Simulation summary

CaMgO2 (P4/nmm); rigid-ion Morse (force field); volume 13.0 Å³/atom
MgZnS2 (Pmc21); r²SCAN; volume 21.1 Å³/atom
Mg5S2Te3 (I-4m2, #119); MACE-MPA-0 (machine-learned potential); volume 29.7 Å³/atom
YInF6 (Fm-3m); PBEsol; volume 19.0 Å³/atom
MgTi5 (P-6m2, #187), at 15 GPa; MS-PBEl; volume 16.0 Å³/atom
BaSnF6 (Fm-3m), -1.6% biaxial strain in the (001) plane; HSE06; volume 23.0 Å³/atom
Y2InAlS6 (R3); LDA; volume 21.4 Å³/atom
MgZrIrAl (F-43m); r²SCAN; volume 16.5 Å³/atom
SnGe3STe3 (Pm, #6); r²SCAN; volume 28.1 Å³/atom
LaTaNbAu2 (I-4m2); optB88-vdW; volume 22.1 Å³/atom
HgMg3Te2Se2 (Cmm2, #35); r²SCAN; volume 30.5 Å³/atom
T′-La2CuO4 (I4/mmm); HISS; volume 14.2 Å³/atom; vs experiment: La2CuO4 (Cmce): volume = 13.58 Å³/atom (diffraction)
Ag4Li2InGa (P4/mmm, #123); r2SCAN+SOC; volume 16.7 Å³/atom
AgHSe (Aem2, #39), +3% (100) biaxial strain; HSE06+D3(BJ) (remark: doubtful: it relaxed to a cell whose proportions differ from the given one's by over 8%); volume 20.1 Å³/atom
CrCo2Zn (Fm-3m, #225); TM; volume 11.1 Å³/atom
Be2SnSiP4 (I-4), +2% biaxial strain in the (001) plane; vdW-DF3-opt1; volume 18.6 Å³/atom
B8 magnesium telluride; LDA; volume 25.9 Å³/atom; vs experiment: MgTe (P63mc): volume = 33.00 Å³/atom (diffraction)
AlInGa2As3Sb (Amm2, #38); r²SCAN; volume 25.7 Å³/atom
AlGa4PAs4 (R3m, #160), at 2 GPa; GFN1-xTB (tight binding); volume 22.5 Å³/atom
HgZnSe2 (Cm, #8); r²SCAN; volume 25.9 Å³/atom
VNbRh6 (P4/mmm, #123); HSE06; volume 13.7 Å³/atom
Ru3ZrSi2 (P-3m1); LDA; volume 13.5 Å³/atom
LaYV2O8 (I-4m2, #119); r2SCAN-L; volume 14.3 Å³/atom
germania (I4_1/amd, #141); r²SCAN; volume 10.3 Å³/atom; vs experiment: GeO2 (P42/mnm): volume = 9.20 Å³/atom (diffraction)